Within GGA-PBEsol, YOs2GeP [I4mm, no. 107] is found to have a formation energy of -0.7 eV per atom. Within r²SCAN, Ca3In2O5Se [P4/mmm, no. 123] is found to have an electron effective mass of 0.24 electron masses. Within GGA-PBEsol, Ca2OsBiO6 [R-3] (-1% biaxial strain in the (0001) plane) is found to have a calculated band gap of 0.0 eV. Within rev-vdW-DF2, AgC4N3 [Ima2, no. 46] (under 2 GPa pressure) is found to have a volume of 14 Å³ per atom. tetragonal SrMoO4 (under 8 GPa pressure) was studied in GGA-PBEsol, where its electron effective mass equals 2.59 electron masses. Co4NiAl3 [P4mm, no. 99] (+3.38% shear deformation between [001] and [100]) was studied in GGA-PBEsol, where its calculated band gap equals 0.0 eV. RbB2VO6 [Pmn21, no. 31] was studied in PBE+U, where its largest spin moment on one atom equals 0.000 μB. Within GGA-PBEsol, Co2NiCuAl4 [Pmm2] is found to have a density of states within about 0.2 eV of the Fermi level of 0.391 states/eV per atom, a shear modulus (Hill average) of 91.67 GPa, a Young's modulus (Hill average) of 233.6 GPa, a Poisson's ratio (Hill average) of 0.274, a longitudinal speed of sound in a polycrystal of 6.921 km/s and a transverse speed of sound in a polycrystal of 3.861 km/s. Mo2Ni2Ge3Si [Pm] was studied in r²SCAN, where its density of states within about 0.2 eV of the Fermi level equals 0.573 states/eV per atom. Within r²SCAN, Ca4O2TeSe [Amm2, no. 38] is found to have a calculated smallest direct gap of 2.009 eV. Mg3Ru2In2 [R-3m] was studied in LDA (remark: doubtful: it includes the strain energy of another functional's geometry), where its formation energy equals -0.1 eV per atom. 1T''-VTe2 [C2/m, no. 12] (ε_biax = +2% in the (010) plane) was studied in BEEF-vdW, where its density of states within about 0.2 eV of the Fermi level equals 0.658 states/eV per atom, its energy relative to the unstrained cell equals 4.024 meV/atom and its mean in-plane stress, positive in tension equals 1.224 GPa. alpha-SnSe (+1.12% shear deformation between [010] and [001]) was studied in GLLB-SC, where its hole mass (harmonic mean over directions) equals 0.350 m_e. In experiments on unstrained SnSe (Pnma), the hole mass is 0.35 m_e (photoemission). Within GGA-PBEsol, Ca2W2N5 [C2/m, no. 12] (lattice fixed to that of Sr2W2N5) is found to have a density of states within about 0.2 eV of the Fermi level of 0.216 states/eV per atom. Within vdW-DF2, Hg3ZnS2Te2 [P3m1, no. 156] (ε_biax = -2.4% in the (0001) plane) is found to have an energy relative to the unstrained cell of 7.671 meV/atom and a mean in-plane stress, positive in tension of -1.616 GPa. A two-dimensional crystal of InSiTe3 (isotropic in-plane strain of +1.5%) was studied in TASK, where its calculated band gap equals 1.5 eV. Within r²SCAN, Cd2Hg2S3Se [Pm] (-2.25% biaxial strain in the (010) plane, other dimensions held) is found to have an energy relative to the unstrained cell of 11.77 meV/atom and a mean in-plane stress, positive in tension of -3.111 GPa. CrPt4Pd3 [I4/mmm, no. 139] was studied in LDA, where its magnetic moment equals 0.3 μB per atom. NbAu [P4/mmm, no. 123] (ε_biax = -1% in the (001) plane) was studied in HISS, where its density of states within about 0.2 eV of the Fermi level equals 0.532 states/eV per atom, its mean Fermi velocity equals 7.282 10⁵ m/s and its mean in-plane stress, positive in tension equals -3.484 GPa. ZrCoZn5 [P4/mmm, no. 123] (ε_biax = -0.8% in the (001) plane) was studied in r²SCAN, where its lattice constant a equals 4.149 Å, its lattice constant c equals 6.314 Å, its density equals 7.290 g/cm³, its mean distance to the nearest neighbour equals 2.537 Å, its shortest distance from Co to its first shell of neighbours equals 2.429 Å and its longest distance from Co to its first shell of neighbours equals 2.429 Å. Ti5Cu3Pt2 [P3m1, no. 156] was studied in HSE (remark: doubtful: it includes the strain energy of another functional's geometry), where its formation energy equals -0.1 eV per atom. Within SevenNet-l3i5 (machine-learned potential), Mg5HgSe3Te3 [P3m1, no. 156] is found to have a shear modulus (Hill average) of 13.67 GPa, a Young's modulus (Hill average) of 36.46 GPa, an elastic constant C11 of 56.72 GPa, an elastic constant C12 of 30.56 GPa, an elastic constant C13 of 23.73 GPa and an elastic constant C33 of 59.09 GPa. Within PET-MAD-S 1.6 (machine-learned potential), Si5GeC4 [Imm2] (-1% uniaxial strain along [100]) is found to have an energy relative to the unstrained cell of 1.185 meV/atom and a uniaxial stress, positive in tension of -3.151 GPa. Within PET-OMat-S (machine-learned potential), PbSi4C5 [Cm, no. 8] (remark: without LO-TO splitting) is found to have a highest zone-center phonon of 886 cm⁻¹.